Simulation summary

compound; space group; system; method; remark; top optical phonon [cm-1]; experiment
HfV3O8; Pmm2, No. 25; -; CHGNet 0.3.0 (machine-learned potential); without LO-TO splitting; 628; -
Al2NP; P-4m2, No. 115; -; PBE; without LO-TO splitting; 590; -
ordered Ca0.5Sr0.5O2; I422, No. 97; -; r2SCAN; without LO-TO splitting; 876; -
rock-salt lithium bromide; Fm-3m, No. 225; +5.4% shear strain between [001] and [110]; PET-OMat-S (machine-learned potential); without LO-TO splitting; 143; LiBr (Fm-3m): highest zone-centre phonon 170 cm⁻¹ (film, far-infrared transmission)
Ga3PAs2; Imm2; -; PET-OMat-S (machine-learned potential); without LO-TO splitting; 339; -
Hf2Au; I4/mmm, No. 139; +1.5% biaxial strain in the (001) plane; revPBE; without LO-TO splitting; 164; -
RuW2NbO8; Cmmm, No. 65; -; MACE-MPA-0 (machine-learned potential); "doubtful: it relaxed to a cell whose proportions differ from the given one's by over 8%; without LO-TO splitting"; 649; -
beta-tellurium trioxide; -; +3.38% shear strain between [0001] and [11-20]; r2SCAN; without LO-TO splitting; 849; -